DFT results

- Ta2VMoP4 (Pm): PET-OMAD-S (machine-learned potential) cell volume per atom 14.7 Å3/atom
- NbTi (Pm-3m): rVV10 (remark: without LO-TO splitting) maximum zone-center phonon frequency (no LO-TO splitting) 216 cm⁻¹
- MnPdNi2 (Pmmm): DFT (PBE) magnetization M 0.00 Bohr magnetons per atom
- MnPbO4 (Cmmm): DFT (PBE) lowest ω_opt(Γ) (< 0 if imaginary) -59.31 cm⁻¹
- B1 MgO: r2SCAN+D3(BJ) density 3.680 g/cm³, average nearest-neighbor distance 2.087 Å, a-axis lattice constant 4.175 Å, average Mg-site bond length (2 nearest neighbors) 2.087 Å; vs experiment: density 3.579 g/cm³ (single crystal, 298 K), a = 4.211 Å (diffraction)
- Ca5OS4 (I4/mmm): DFT-LDA formation energy per atom -2.44 eV/atom
- V2Nb (P-3m1): PET-OMat-S (machine-learned potential) lowest ω_opt(Γ) (< 0 if imaginary) -119.0 cm⁻¹
- RuCoGa2 (Fm-3m): DFT (PBEsol) computed bandgap 0.00 eV
- Ta3N5 (Cmcm), under biaxial strain of -1.2% in the (001) plane: DFT (PBE) cell volume per atom 12.8 Å3/atom; vs experiment: unstrained Ta3N5 (Cmcm): volume 12.82 Å³/atom (diffraction)
- rocksalt ZrN: r2SCAN meta-GGA DOS within ~0.2 eV of EF 0.323 states/eV per atom, average electron speed at the Fermi level 10.50 10⁵ m/s
- CdMnSe2 (Pm), (100) in-plane biaxial strain of +3%, no out-of-plane cell relaxation: r2SCAN meta-GGA magnetization M 0.00 Bohr magnetons per atom
- AlInGa2Sb4 (P-4m2), under biaxial strain of -1.5% in the (100) plane: DFT (PBE) cell volume per atom 31.0 Å3/atom
- Hf4ZrTa5Si6 (P3), (0001) in-plane biaxial strain of +3.6%, no out-of-plane cell relaxation: DFT (PBEsol) average nearest-neighbor distance 2.706 Å, minimum distance from Ta to its nearest neighbors 2.653 Å, longest Ta–neighbour distance in the first coordination sphere 2.914 Å
- MoB4 (Immm): PET-OMat-S (machine-learned potential) cell volume per atom 8.6 Å3/atom
- Ag2Se (Fm-3m): DFT-LDA cell volume per atom 20.0 Å3/atom; vs experiment: Ag2Se (P212121): volume 19.80 Å³/atom (diffraction)
- B1 LiCl: DFT-LDA cell volume per atom 15.3 Å3/atom; vs experiment: volume 17.00 Å³/atom (diffraction)